WReS2Te2 (Cm), at 2 GPa; r²SCAN+D3(BJ)-ATM; volume per atom 20.9 A^3/atom
InGa6P7 (R3, no. 146); PBEsol; volume per atom 20.8 A^3/atom
FePt3Ni2 (P1, no. 1), P1 ordering; EAM (force field); volume per atom 12.7 A^3/atom
PbCd2ZnSe4 (P1), P1 order with 54% unlike pairs; HSE06; volume per atom 28.0 A^3/atom
VO (P-62m); LDA (remark: doubtful); volume per atom 9.2 A^3/atom; vs experiment: VO (Fm-3m): volume = 8.74 Å³/atom (diffraction)
CuGaSi2O6 (R3), at 20 GPa; PBEsol; volume per atom 8.3 A^3/atom
Ba2WTiO6 (Fm-3m, no. 225); HISS; volume per atom 12.7 A^3/atom
C12H8AgN5O3 (C2); rVV10; volume per atom 10.8 A^3/atom; vs experiment: volume = 11.46 Å³/atom (293 K, diffraction)
rock-salt ZrN (Fm-3m); r2SCAN; volume per atom 12.1 A^3/atom; vs experiment: volume = 11.99 Å³/atom (diffraction)
CaAu4P2 (R-3m, no. 166); PET-MAD-S 1.6 (machine-learned potential); volume per atom 19.1 A^3/atom
Ta5Al (C2/m, no. 12); r2SCAN; volume per atom 17.8 A^3/atom
Nb2MoReSe8 (P3m1, no. 156), -3% equibiaxial strain in (0001); SCAN+rVV10; volume per atom 20.3 A^3/atom
InB3N4 (Amm2, no. 38); PET-OMAD-S (machine-learned potential); volume per atom 9.7 A^3/atom
gamma-trilithium phosphate, +3% equibiaxial strain in (010); PBEsol; volume per atom 10.2 A^3/atom; vs experiment: unstrained Li3PO4 (Pnma): volume = 9.83 Å³/atom (diffraction)
HgN3 (P21/c); rev-vdW-DF2; volume per atom 16.5 A^3/atom
C16H10HgN4S4 (C2, no. 5), under 2 GPa; r²SCAN+D4; volume per atom 11.0 A^3/atom; vs experiment: C16H10HgN4S4 (C2) at ambient pressure: volume = 12.51 Å³/atom (105 K, diffraction)
Pd2Cu2Ag3 (Cm, no. 8), +1% equibiaxial strain in (010); PBEsol; volume per atom 14.6 A^3/atom
In2Ga3AlAs6 (C222, no. 21), +1.5% equibiaxial strain in (001); PET-MAD-S 1.6 (machine-learned potential); volume per atom 25.0 A^3/atom
Nb2MoWS6Se2 (P1, no. 1), -2% equibiaxial strain in (001); GFN1-xTB (tight binding); volume per atom 16.3 A^3/atom
CeCoNiAs2 (P4/nmm, no. 129), -3.6% axial strain in the [110] direction; PBEsol; volume per atom 15.4 A^3/atom
FeSi2 (Fm-3m); MACE-MPA-0 (machine-learned potential); volume per atom 13.1 A^3/atom; vs experiment: FeSi2 (P4/mmm): volume = 12.47 Å³/atom (diffraction)
TiMoGe (Pnma, no. 62), under 2.5 GPa; OFR2; volume per atom 15.4 A^3/atom
WPt5Pd2 (Fmmm, no. 69); MACE-MPA-0 (machine-learned potential); volume per atom 15.5 A^3/atom
Tl2VSCl5 (I4mm, no. 107), +1% equibiaxial strain in (001); PET-OMat-S (machine-learned potential); volume per atom 27.7 A^3/atom
SC16 gallium(III) arsenide, +1.6% equibiaxial strain in (001); GAM; volume per atom 23.9 A^3/atom; vs experiment: unstrained GaAs (F-43m): volume = 22.59 Å³/atom (diffraction)
Na2CdPb (Cmcm); PET-MAD-S 1.6 (machine-learned potential); volume per atom 29.3 A^3/atom; vs experiment: Na2CdPb (F-43m): volume = 25.22 Å³/atom (diffraction)
LiScZrCoCu2Al3 (Pm, no. 6); PBEsol; volume per atom 15.5 A^3/atom
MgCo2BiO6 (R3, no. 146), -2% equibiaxial strain in (0001); r2SCAN; volume per atom 9.9 A^3/atom
UAl3 (Pm-3m), +0.75% uniaxial strain along [001]; SevenNet-0 (machine-learned potential) (remark: not the ground state); volume per atom 19.4 A^3/atom; vs experiment: unstrained UAl3 (Pm-3m): volume = 19.23 Å³/atom (diffraction)
Ru3Al2Si (Cmmm, no. 65); SCAN+rVV10; volume per atom 12.6 A^3/atom
Ca2CoTeO6 (P2_1/c, no. 14), (001)-layered antiferromagnetic order; r2SCAN; volume per atom 11.8 A^3/atom
RbLiHgSe2 (I-4m2); SevenNet-0 (machine-learned potential); volume per atom 28.2 A^3/atom